Simulation summary

We ran DFT-HSE06 on LaNbO6Te (P-1) and found that its calculated band gap is 4.84 eV.

When RhSr2C2 (P-3m1) is calculated with DFT-r2SCAN, the bulk modulus is 68 GPa.

We ran r2SCAN+D4 on hexagonal Sb2Te (P-3m1) and found that its energy of formation is -0.06 eV per atom.

We ran DFT-HSE06 on calcite-type FeBO3 and found that its volume is 8.9 Å³ per atom. Measurements on it find a volume of 8.95 Å³/atom (diffraction).

We ran r2SCAN+rVV10 on Ti8SrBa7O24 (I4mm) and found that its volume is 12.7 Å³ per atom.

When LaAl2Ge2 (P-3m1) is calculated with r2SCAN+rVV10, the energy of formation is -0.55 eV per atom.

When NbGaSi (Fdd2) is calculated with DFT-r2SCAN, the shear modulus is 108 GPa and the Young's modulus is 264 GPa.

When CoY2 (C2/m) is calculated with DFT-r2SCAN, the net moment is 0.00 μB per atom.

When a (10-14) slab of ZnPrGe (P6_3/mmc) is calculated with DFT-r2SCAN, the surface energy is 1.07 J/m².

We ran DFT-r2SCAN on C(i) in Pt7Sc3Si4 (C2/m) and found that its binding energy of one added C atom is -2.33 eV, its volume that one added C atom takes up is 7.2 Å³ and its change of the cell's net moment with one C atom added is 0.00 μB.

When Sc3S4 (I4/mmm) is calculated with DFT-r2SCAN, the elongation of the equilibrium shape is 1.36, the flatness of the equilibrium shape is 1, the share of the equilibrium shape on its main form of face is 73 %, the mean surface energy of the equilibrium shape is 0.575 J/m², the formation energy of a 5 nm particle is -2.062 eV per atom and the sphericity of the equilibrium shape is 0.80.

We ran the study of adsorption in HSE06 (starting from r2SCAN's structures) on a (0001) slab of Al3Hf2C4 (P6_3/mmc) and found that its adsorption energy of O by HSE06 is -1.344 eV.